First-principles data

At the r2SCAN meta-GGA level, CaAuZn (space group Pnma) shows a cell volume per atom of 21.1 A^3/atom.
At the HSEsol level, C16H4Br4N4 (space group P-1) (under biaxial strain of +3.6% in the (100) plane, other dimensions fixed) shows a calculated lowest direct band-gap energy E_dir of 2.410 eV and a hole effective mass (harmonic mean over directions) of 1.912 m_0.
According to evGW0@r2SCAN, the strontium zinc sulfide Sr3ZnS4 (space group P4/mmm) has a calculated lowest direct band-gap energy E_dir of 3.003 eV.
At the DFT-LDA level, Ti2O3 (space group Ia-3) (on the lattice of Mn2O3) shows a magnetic moment per atom of 0.10 μ_B/atom.
According to BEEF-vdW, the ruthenium palladium cobalt silicide RuPd3Co2Si3 (space group Amm2) (remark: doubtful) has a formation energy per atom of -0.42 eV per atom.
According to OFR2, Ti3Cu4SiGe (space group P-62m) (remark: doubtful: it includes the strain energy of another functional's geometry) has a formation energy per atom of -0.40 eV per atom.
According to r2SCAN+rVV10, Mg2Ge3ZnO6 (space group Pm) has a cell volume per atom of 12.9 A^3/atom.
According to DFT-LDA, Sn2SSe3 (space group Pmm2) has a mean density of states in a window of roughly ±0.4 eV centred on EF of 0.221 states/eV per atom.
At the AM05 level, Ag4Cl2IBr (space group I-4) shows a hole effective mass (harmonic mean over directions) of 0.655 m_0.
At the MGGAC level, SnSi4O9 (space group C2) (at p = 1.5 GPa) (remark: doubtful) shows a conduction-band effective mass of 1.35 m_0.
According to r2SCAN meta-GGA, In5AlP4Sb2 (space group Cm) (ε_[010] = +0.5%, uniaxial) has a cell volume per atom of 27.8 A^3/atom.
According to PET-OMat-S (machine-learned potential), CsIO3 (space group R3m) (-2.4% biaxial strain in the (0001) plane) has a strain energy per atom of 3.852 meV/atom and an average in-plane stress (σxx + σyy)/2 (tensile > 0) of -1.216 GPa.
According to SevenNet-0 (machine-learned potential), the zirconium nickel gold silicide ZrNiAuSi2 (space group I-4m2) has a formation energy per atom of -0.52 eV per atom.
According to EAM (force field), intermetallic Cu2Al3 (space group P-3m1) (ε_biax = +0.8% in the (10-10) plane) has a cell volume per atom of 16.0 A^3/atom.
At the HSE06 hybrid DFT level, MgCdAgInS4 (space group Cm) shows an absorption edge at α = 10 μm⁻¹ of 3.857 eV, a reflectivity R(λ = 589 nm) of 17.00 %, a n at 589 nm of 2.394, an imaginary part of the refractive index at 589 nm of 0.134, a n at 193 nm of 2.493 and an imaginary part of the refractive index at 193 nm of 1.375.
According to HSE06+D3, C2H8FNOGe (space group P-1) (at p = 4.5 GPa) has a cell volume per atom of 7.7 A^3/atom.
According to WC, the magnesium zinc oxide MgZn2O3 (space group P-3m1) has a calculated bandgap energy of 1.56 eV. As measured, MgZn2O3 (alloy, P63mc) has a band gap of 3.99 eV (film, optical transmission).
At the DFT (PBEsol) level, intermetallic CrMnCo4Al2 (space group P4/mmm) (remark: without LO-TO splitting) shows a highest phonon wavenumber at q = 0 (without LO–TO splitting) of 383 cm⁻¹.
According to DFT (PBEsol), Ce3Ni2B2N3 (space group I4/mmm) has a cell volume per atom of 12.5 A^3/atom. Experiment gives it a volume of 13.01 Å³/atom (diffraction).
According to rev-vdW-DF2, the hafnium vanadium sulfide HfVS4 (space group C2/m) (at the lattice parameters of HfSnS4) has a magnetic moment per atom of 0.17 μ_B/atom.
According to r2SCAN meta-GGA, the radium magnesium bismuth hydride RaMgBiH (space group P3m1) has a calculated lowest direct band-gap energy E_dir of 2.016 eV.
At the TM level, intermetallic ZrRuZn5 (space group P4/mmm) shows a mean density of states in a window of roughly ±0.2 eV centred on EF of 0.648 states/eV per atom.
According to HSE06 hybrid DFT, In5P2As3 (space group I-4m2) has a calculated bandgap energy of 0.74 eV. In experiments on In5P2As3 (alloy, F-43m), the band gap is 0.79 eV (film, 77 K, photoluminescence).
At the SevenNet-0 (machine-learned potential) level, intermetallic Mg4Rh2CoAu (space group R-3m) shows a formation energy per atom of -0.38 eV per atom.